PBEsol run on Cl4H2Mg3, film with its surfaces parallel to the (100) planes, film thickness ~7 Å, plane indexed on the ordered lattice, F replacing the outermost Cl atoms finished: ionization potential = 6.64 eV
PBE+D3(BJ) run on half-Heusler magnesium silver antimonide(110) surface, film thickness 4.6 Å finished: computed band gap = 0.00 eV [expt.: bulk MgAgSb (I-4c2): band gap = 0.16 eV (estimate from experiment)]
PBE run on ilmenite-type magnesium metagermanate(0001) surface (space group R-3, No. 148), film thickness 4.6 Å finished: mean distance to the nearest neighbour = 1.914 Å, distance between the film's outermost nuclei = 3.087 Å, shortest distance between two atoms = 1.914 Å
PBE run on CoPd3 (space group Pm-3m, No. 221) finished: density of states within about 0.2 eV of the Fermi level = 1.624 states/eV per atom, spin polarisation near the Fermi level = -68.34 %, largest spin moment on one atom = 2.075 μB [expt.: CoPd3 (alloy, Fm-3m): ordered moment = 2 μB (for Co, neutron diffuse scattering)]
PBEsol run on FeSb3 (space group Im-3), Ag substituting for Fe, 1 in 8 finished: largest spin moment on one atom = 0.930 μB
PBEsol run on C38-type manganese aluminum germanide(001) surface, film thickness 5.8 Å finished: work function = 4.72 eV
optB88-vdW run on S3SeW2 (space group Pmc2_1, No. 26) finished: computed smallest direct gap = 1.400 eV
PET-OMat-S (machine-learned potential) run on AgAsCdS3 (space group Cc, No. 9) finished: shear modulus (Hill average) = 13.68 GPa, Young's modulus (Hill average) = 35.12 GPa, highest zone-centre vibration of the computed cell = 359.1 cm⁻¹, Poisson's ratio (Hill average) = 0.284, longitudinal speed of sound in a polycrystal = 3.144 km/s, transverse speed of sound in a polycrystal = 1.728 km/s
PBEsol run on GeSc2Te4, 2D sheet finished: lattice constant a = 4.109 Å, height between the outermost atoms = 10.28 Å
LDA run on polar orthorhombic zirconium dioxide(100) surface, film thickness 7.8 Å finished: surface energy = 1.64 J/m2 [expt.: ZrO2 (amorphous): mean surface energy = 0.7 J/m² (surface enthalpy, derived from calorimetric data)]
HSEsol run on Pt3SSe5, Sb_S center in a sheet, 1 out of 4 (remark: doubtful: the k-mesh, or the interpolation on it, may be too coarse) finished: computed gap between filled and empty levels = 0.231 eV
r2SCAN run on N2Nb3P2Ta (space group Pm, No. 6) finished: mean distance from N to its 6 nearest neighbours = 2.286 Å, mean distance from P to its 6 nearest neighbours = 2.612 Å
PBEsol run on C5Mo4W (space group Amm2, No. 38), V_C^0 center (site 1 of 3), cell size N_atoms = 30 finished: density of states within about 0.4 eV of the Fermi level = 0.287 states/eV per atom
LDA run on α-cristobalite silica finished: computed widest gap near the Fermi level = 5.524 eV, computed gap between filled and empty levels = 5.524 eV [expt.: SiO2 (phase not stated): band gap = 9.0 eV (indirect)]
optB86b-vdW run on Cu3Au-type HfRh3(111) surface, film thickness 6.8 Å (remark: doubtful: it includes the strain energy of another functional's geometry) finished: surface energy = 2.54 J/m2
PBEsol run on SnSi3Ge4 (space group P-43m), Al substituting for Sn, 1 in 4 finished: lattice constant a = 5.654 Å, mean distance from the doped site to its 4 nearest neighbours = 2.436 Å, change in volume per atom = -1.179 %
r2SCAN run on zinc-blende silicon carbide, Si_C^0 center, cell size N_atoms = 54 finished: mean outward shift of the defect site's first shell of neighbours = 0.236 Å, largest shift of a host atom = 0.236 Å
LDA run on Fe2Ni3(100) surface (space group C2/m, No. 12), film thickness 3.5 Å finished: surface energy = 2.89 J/m2
PBE run on LaRu2Cd2B (space group P4/mmm) finished: density of states within about 0.4 eV of the Fermi level = 0.659 states/eV per atom
PBE run on BeTiB (space group P-6m2), (11-20) surface, 4.9 Å film finished: mean distance to the nearest neighbour = 1.992 Å, distance between the film's outermost nuclei = 3.361 Å, shortest distance between two atoms = 1.794 Å
PBE run on Ni3Sn(100) surface (space group Pmmn, No. 59), film thickness 10.5 Å finished: work function = 4.83 eV
optB86b-vdW run on HfNbS4 (space group P-3m1, No. 164), Ta_Nb center, 1 out of 4 (remark: doubtful: it includes the strain energy of another functional's geometry) finished: substitution energy = -0.13 eV
PBE run on CGe2Si3(100) surface (space group Imm2, No. 44), film thickness 7.2 Å (remark: doubtful: it includes the strain energy of another functional's geometry) finished: surface energy = 1.07 J/m2
MACE-MPA-0 (machine-learned potential) run on magnesium orthosilicate (space group Fd-3m, No. 227) finished: shear modulus (Hill average) = 109.1 GPa, Young's modulus (Hill average) = 267.1 GPa, elastic constant C11 = 285.6 GPa, elastic constant C12 = 98.96 GPa, elastic constant C44 = 121.2 GPa, Poisson's ratio (Hill average) = 0.224 [expt.: shear modulus = 119 GPa (ringwoodite), C11 = 327 GPa (single crystal, Brillouin scattering), C12 = 114 GPa (ringwoodite (γ), single crystal, Brillouin scattering), C44 = 126 GPa (γ, ringwoodite, spinel, 298 K); Mg2SiO4 (orthorhombic, Pnma): Young's modulus = 201 GPa (293 K, polycrystal average from single-crystal data), Poisson's ratio = 0.239 (polycrystal, 293 K)]
PBE run on Fe2CoAg (space group Pmmm) finished: density of states within about 0.2 eV of the Fermi level = 0.721 states/eV per atom, mean Fermi velocity = 3.176 10⁵ m/s, spin polarisation near the Fermi level = -56.75 %, largest spin moment on one atom = 2.688 μB, shear modulus (Hill average) = 42.91 GPa, Young's modulus (Hill average) = 116.3 GPa
PET-OMat-S (machine-learned potential) run on Li3Al2 (space group R-3m), (0001) surface, 14.1 Å film finished: surface energy = 1.80 J/m2
r2SCAN run on AlN5Sc4(010) surface (space group Immm, No. 71), film thickness 6.6 Å finished: computed band gap = 0.86 eV
PET-OMAD-S (machine-learned potential) run on cubic indium phosphide(110) surface (space group F-43m, No. 216), film thickness 16.7 Å finished: surface energy = 0.69 J/m2 [expt.: surface energy = 0.86 J/m² (single crystal, (110) face, indentation bend fracture)]
r2SCAN run on CCoMnTe(100) surface (space group Pmn2_1, No. 31), film thickness 8.8 Å finished: density of states within about 0.2 eV of the Fermi level = 0.423 states/eV per atom, spin polarisation near the Fermi level = -5.48 %, largest spin moment on one atom = 2.468 μB
PET-OMat-S (machine-learned potential) run on Al2In2P3Sb (space group Pm, No. 6), As_P center (site 2 of 3), 1 out of 12 finished: substitution energy = 0.10 eV
LDA run on CsCl-type ruthenium aluminide(110) surface, film thickness 4.2 Å finished: work function = 4.99 eV
GLLB-SC run on As2Be2Ca(11-20) surface (space group P-3m1, No. 164), film thickness 7.7 Å finished: computed smallest direct gap = 3.093 eV